Computed values

Calculations on the (001) surface of HfTiZnN [Cmcm] with r2SCAN meta-GGA yield a surface energy of 1.88 J/m^2.
Calculations on NaNbF6 [R-3] with G₀W₀@r2SCAN yield a minimum direct G0W0 band gap (r2SCAN starting point) of 10.43 eV and an energy difference between the lowest direct and fundamental quasiparticle gaps (G₀W₀, r²SCAN starting point) of 0.00 eV.
Calculations on orthorhombic bismuth orthoborate [Pna2_1, No. 33] with r2SCAN meta-GGA yield a calculated electronic band gap of 4.13 eV.
With r2SCAN meta-GGA, we obtain for orthorhombic intermetallic Y3Ni2PdTl3 [Cmcm, No. 63] an E_form of -0.46 eV/atom.
With DFT (PBEsol), we obtain for Ca2SbBr [Fm-3m] a magnetic moment of 0.00 Bohr magnetons per atom.
Experimentally, ZnY (Pm-3m) has a formation enthalpy of -89.79 kJ/mol (powder, 298 K, zinc vapour pressure by dew point). With r2SCAN+rVV10, we obtain for B2 ZnY [Pm-3m, No. 221] an E_form of -0.38 eV/atom.
With r2SCAN+rVV10, we obtain for the (0001) surface of TlPd2S3 [R-3m] a surface energy of 0.26 J/m^2.
With r2SCAN+rVV10, we obtain for tetragonal LaAsSe [P4/nmm, No. 129] an average volume per atom of 25.1 A^3/atom.
With DFT (PBEsol), we obtain for cubic silver zinc chloride Ag2ZnCl4 [Fd-3m, No. 227] a constant-volume pressure rise per kelvin at 300 K from DFT-PBEsol of 2.01 MPa/K.
With PBEsol ΔSCF, scaled to measurement, we obtain for SrMgP2O7 [P21] a lowest Ce³⁺ 4f–5d absorption energy of 4.41 eV and a Ce³⁺ 5d–4f emission energy of 4.14 eV.
As measured, Rb2Sn2O3 (R-3m) has a volume of 23.07 Å³/atom (diffraction). With r2SCAN meta-GGA, we obtain for orthorhombic rubidium tin oxide Rb2Sn2O3 [Cmcm, No. 63] an average volume per atom of 23.3 A^3/atom.
With HSE06 hybrid DFT, we obtain for monoclinic ZnBe3Po2Te2 [Pm, No. 6] a calculated electronic band gap of 2.01 eV.
Calculations on the orthorhombic NiLaGeSi (110) surface [Cmcm, No. 63] with PET-MAD yield a machine learning force field (MLFF) energy of nondissociative H2 adsorption at MLFF-relaxed geometries of -0.17 eV and an E_ads(dissociated H2, adjacent fragments, MLIP//MLIP) of -0.55 eV.
Calculations on Rb2LiLuCl6 [I4/m] with r2SCAN+rVV10 yield a self-trapping energy EST of a hole of 0.90 eV and a self-trapped hole (STH) level above Ev of 2.80 eV.
With HSE (33% exact exchange) defect energies in mass action, we obtain for GaAs (Be doping 10^19/cm³, Sb doping 10^20.7/cm³, growth temp. 1000°C, anion share 0.58) a log10 of the free hole concentration p in cm⁻³ of 19.00, a log10 of the compensating charge concentration in cm⁻³ of 16.46, a log10 of the solid solubility limit in atoms/cm³ of 20.36 and a dopant chemical potential relative to saturation of -0.248 eV.
Measurements on CuAl0.5Ga0.5Se2 (alloy) find a band gap of 2.21 eV (single crystal, 10 K, from A exciton series, wavelength-modulated reflectivity). Calculations on Cu2GaAlSe4 [I-4] with HSE06 hybrid DFT yield a calculated electronic band gap of 1.83 eV.
With r2SCAN+rVV10, we obtain for orthorhombic intermetallic La2Ru2Rh [Cmce, No. 64] a magnetic moment of 0.00 Bohr magnetons per atom.
Calculations on H|Si3|Cl at −1% strain with 16×10¹² electrons per cm² with VASP (PBE, rigid bands) yield an energy-gap Stark shift of -48 meV, a gate voltage of 2.25 V and a gate-stack CET of 1.72 nm.
With r2SCAN+D4, we obtain for the (10-11) surface of Cu2HfBr6 [R-3] a surface energy of 0.11 J/m^2.
Calculations on the rhombohedral thallium molybdenum sulfide TlMo6S8 (01-12) surface [R-3, No. 148] with r2SCAN meta-GGA yield a work function Φ of 5.30 eV.
Calculations on (2/3 ML H + 1/3 ML I)/Si(111) under an applied strain of +0.7% with VASP (HSE06) yield an ionization energy I of 5.37 eV and an electron affinity (E_vac − EC) of 4.25 eV.
With r2SCAN meta-GGA, we obtain for orthorhombic actinium indium germanide AcInGe [Imma, No. 74] a calculated density of 7.94 g/cm3, an E_coh of 3.95 eV/atom and a DOS at the Fermi level of 0.289 per eV per atom.
With r2SCAN+rVV10, we obtain for cubic intermetallic Pt2Al [Fm-3m, No. 225] an average volume per atom of 15.9 A^3/atom.
With r2SCAN meta-GGA, we obtain for the hexagonal praseodymium nickel mercury hydride PrNiHgH2 (10-11) surface [P6_3/mmc, No. 194] (no spin) a surface energy of 1.05 J/m^2.